First-principles data

Task: estimate the r²SCAN+rVV10 result for Ho4SnTe3 in I4/mmm.
Answer: volume per atom 28.6 A^3/atom

Q: What does r2SCAN meta-GGA give for Co2Al2Si in P-3m1?
A: The volume per atom is 12.6 A^3/atom.

Task: estimate the r2SCAN meta-GGA result for CsSc2Te4 in P2/m.
Answer: volume per atom 39.1 A^3/atom

Task: estimate the r²SCAN+rVV10 result for ordered NaIn0.75Al0.25Te2 in P-42m.
Answer: volume per atom 30.3 A^3/atom

Task: estimate the r2SCAN meta-GGA result for YAl2C2 in P-3m1.
Answer: volume per atom 12.8 A^3/atom

Task: estimate the r2SCAN meta-GGA result for Pm3Pd20As6 in Fm-3m.
Answer: volume per atom 16.9 A^3/atom

Q: What does r2SCAN meta-GGA give for DyNi2B2C in I4/mmm?
A: The volume per atom is 10.7 A^3/atom.

Q: What does r2SCAN meta-GGA give for Co2Pd3O9 in P-1?
A: The volume per atom is 9.9 A^3/atom.

Q: What does HSE06 hybrid DFT give for beta-In2S3?
A: The volume per atom is 24.0 A^3/atom.
Measurements on it find a volume of 23.49 Å³/atom (293 K, diffraction).

Task: estimate the r²SCAN+rVV10 result for AcBi2 in P21/c.
Answer: volume per atom 35.7 A^3/atom

Q: What does rev-vdW-DF2 give for 1T-NbS2 in P-3m1?
A: The volume per atom is 19.0 A^3/atom.

Q: What does r2SCAN meta-GGA give for TiWB4 in Immm?
A: The volume per atom is 8.6 A^3/atom.

Task: estimate the rev-vdW-DF2 result for SrSn2Sb2 in R-3m.
Answer: volume per atom 32.6 A^3/atom

Q: What does r2SCAN meta-GGA give for Th4CSe3 in R-3m?
A: The volume per atom is 24.5 A^3/atom.

Task: estimate the r2SCAN meta-GGA result for CaPtO2 in C2/m.
Answer: volume per atom 13.3 A^3/atom

Q: What does r²SCAN+rVV10 give for CsMnBi in P4/nmm?
A: The volume per atom is 35.1 A^3/atom.

Task: estimate the optB86b-vdW result for 2H-MoSe2 in P63/mmc.
Answer: volume per atom 20.5 A^3/atom

Task: estimate the r²SCANh result for delafossite CuScO2 in R-3m.
Answer: volume per atom 12.7 A^3/atom
Measurements on CuScO2 (R-3m) find a volume of 12.75 Å³/atom (diffraction).

Task: estimate the r2SCAN meta-GGA result for LiPtAsO5 in P-1.
Answer: volume per atom 11.1 A^3/atom

Task: estimate the r2SCAN meta-GGA result for BaCa2PN in P63/mmc.
Answer: volume per atom 23.6 A^3/atom

Q: What does r2SCAN meta-GGA give for Sc2WC2N in P63/mmc?
A: The volume per atom is 11.1 A^3/atom.

Task: estimate the r²SCAN+rVV10 result for ordered AgIn0.5Ga0.5Te2 in I-4.
Answer: volume per atom 31.8 A^3/atom

Task: estimate the r2SCAN meta-GGA result for Cu4MgNb2Te8 in C222.
Answer: volume per atom 30.4 A^3/atom

Q: What does HSE06+D3 give for As2Te2Se in R-3m?
A: The volume per atom is 24.7 A^3/atom.

Q: What does vdW-DF3-opt2 give for GaSiAsSe in R3m?
A: The volume per atom is 23.8 A^3/atom.

Task: estimate the r²SCAN+rVV10 result for La2Sc3S6 in C2/m.
Answer: volume per atom 22.3 A^3/atom

Q: What does r2SCAN meta-GGA give for LiIn2Pb in P4/mmm?
A: The volume per atom is 24.6 A^3/atom.

Task: estimate the r2SCAN meta-GGA result for Y3Ir5Cu in P-3m1.
Answer: volume per atom 17.5 A^3/atom

Task: estimate the HSE06 hybrid DFT result for ZnSnTe2 in R3m.
Answer: volume per atom 32.4 A^3/atom

Task: estimate the r²SCAN+U+rVV10 result for TlPbMn2SeBr5 in Amm2.
Answer: volume per atom 27.7 A^3/atom

Task: estimate the r2SCAN meta-GGA result for ThRu4Sb2As10 in C2/m.
Answer: volume per atom 19.2 A^3/atom

Q: What does r²SCAN+rVV10 give for MgTlAlGeAs4 in I-4?
A: The volume per atom is 25.2 A^3/atom.